DFT results

crystal	symmetry	system	theory	remark	result	measured
Al2PtBa2	R-3m	-	LDA	doubtful: it includes the strain energy of another functional's geometry	formation energy -0.53 eV/atom	-
Sc2Sr2BaO6	I4/mmm	-	GGA-PBEsol	-	elastic Debye temperature 414.2 K	-
CuMn4O8	C2/m	(1 0 0)-oriented surface, 11.3 Å thick layer	r²SCAN	-	density of states within about 0.2 eV of the Fermi level 0.249 states/eV per atom; spin polarisation near the Fermi level 50.50 %; largest spin moment on one atom 4.045 μB	-
BaCaZnSe3	Cmcm	neutral Se vacancy (6-fold site), 36-atom cell, from the pure elements	r2SCAN+D3(BJ)	-	formation energy 4.07 eV	-
ZrBaAs2O8	P-3	Si_As defect, substitution level 1/6	TASK	-	net spin moment of the cell 0.998 μB; largest spin moment on one atom 0.464 μB	-
FeLa2BaS5	I4/mcm	neutral Va_Ba defect, 36 atoms per supercell, pure elements as reference	GGA-PBEsol	doubtful: it relaxed to a cell whose proportions differ from the given one's by over 8%	formation energy 5.38 eV	-
CaSrSi4	P-3m1	(11-20)-oriented surface, 3.9 Å thick layer	GGA-PBEsol	doubtful	density of states within about 0.2 eV of the Fermi level 0.331 states/eV per atom	-
Rh2IrTi3	P4/mmm	(1 0 1)-oriented surface, 8.4 Å thick layer	MACE-MPA-0 (machine-learned potential)	-	surface energy 2.23 J/m2	-
YMn6Sn6	P6/mmm	-	v2-sregTM	-	density of states within about 0.4 eV of the Fermi level 0.844 states/eV per atom; spin polarisation near the Fermi level -34.53 %; largest spin moment on one atom 3.187 μB	ordered moment 2.26 μB (single crystal, for Mn, 3 K, saturation magnetization per Mn)
Ta7VC8	P-1	B substituting for C (site 4 of 4), 1 in 16	GGA-PBEsol	-	density of states within about 0.4 eV of the Fermi level 0.343 states/eV per atom	-
hcp Ru	P63/mmc	(10-11) surface, 10.2 Å film	r2SCAN+D3(BJ)-ATM	-	surface energy 3.44 J/m2	-
Ga6NiCa	P4/mmm	In_Ga defect (9-fold site), substitution level 1/24	LDA	-	density of states within about 0.4 eV of the Fermi level 0.283 states/eV per atom	-
Ru12NbTa3	Im-3m	-	LDA	doubtful: it includes the strain energy of another functional's geometry	energy of mixing from NbRu3 and TaRu3 in the Pm-3m structure -0.467 meV/atom	-
Al4GaNAs4	Cm	Si_As defect (site 1 of 4), substitution level 1/20	LDA	doubtful: it includes the strain energy of another functional's geometry	substitution energy 1.82 eV	-
MoTiSiGe	Pmm2	Bi_Ge defect, substitution level 1/8	r2SCAN+SOC	doubtful: it includes the strain energy of another functional's geometry	substitution energy 1.74 eV	-
Nb2C	P-3m1	(10-10)-oriented surface, 5.4 Å thick layer	r²SCAN	doubtful: it includes the strain energy of another functional's geometry	surface energy 3.21 J/m2	-
ZrGeO4	I41/amd	(1 1 0)-oriented surface, 11.9 Å thick layer	r²SCAN	-	surface energy 1.28 J/m2	-
LaRuPdSi2	I-4m2	-	PET-MAD-S 1.6 (machine-learned potential)	-	elastic constant C44 75.30 GPa; Poisson's ratio (Hill average) 0.257; longitudinal speed of sound in a polycrystal 4.968 km/s; transverse speed of sound in a polycrystal 2.843 km/s; elastic Debye temperature 359.5 K	-
Pd9Ta2Mg	P4/mmm	-	GGA-PBEsol	-	density of states within about 0.4 eV of the Fermi level 0.458 states/eV per atom	-
RuOsSe4	P2/m	neutral Ru vacancy, 24-atom cell	r²SCAN	-	computed gap between filled and empty levels 0.000 eV	-
TiIr2Ga	I4/mmm	(100) surface, 6.1 Å film	WC	-	density of states within about 0.2 eV of the Fermi level 0.902 states/eV per atom	-
Co2SrN2	I4/mcm	(1 0 0)-oriented surface, 9.0 Å thick layer	r2SCAN+rVV10	-	surface energy 2.32 J/m2	-
NiCaGe	P4/nmm	(1 0 0)-oriented surface, 6.2 Å thick layer	SevenNet-0 (machine-learned potential)	-	surface energy 0.73 J/m2	-
AlAu2Zr	Fm-3m	-	HSE	-	density of states within about 0.4 eV of the Fermi level 0.262 states/eV per atom	-
PtPd5FeCr	Amm2	-	GGA-PBEsol	-	density of states within about 0.4 eV of the Fermi level 1.174 states/eV per atom; spin polarisation near the Fermi level 18.92 %; largest spin moment on one atom 3.272 μB; energy of mixing from CrFePt6 and CrFePd6 in the P4/mmm structure -7.075 meV/atom	-
ZrGeSSe3	Cmc21	-	vdW-DF3-opt1	-	hole mass (harmonic mean over directions) 0.548 m_e	-
MoNbO4	I-4m2	-	rMS-RPBEl	doubtful: it includes the strain energy of another functional's geometry	formation energy -1.96 eV/atom	-
In2ZnGeO6	R3	Cd_In defect (site 1 of 2), substitution level 1/8	r²SCAN	-	net spin moment of the cell 1 μB; largest spin moment on one atom 0.118 μB	-
NaKRb2Cs2As2	P3m1	-	MS1	doubtful: it includes the strain energy of another functional's geometry	energy of mixing from Rb4KNaAs2 and Cs4KNaAs2 in the P-6m2 structure 5.575 meV/atom	-
Cu2PtCo2	Immm	-	r²SCAN	-	net magnetic moment 0.79 μB/atom	-
Ti4CuAl3	R3m	(11-20) surface, 7.1 Å film	HSE	doubtful: it includes the strain energy of another functional's geometry	surface energy 1.67 J/m2	-
Ag5Pt2	C2/m	(1 0 0)-oriented surface, 8.9 Å thick layer	r2SCAN+rVV10	-	work function 4.99 eV	-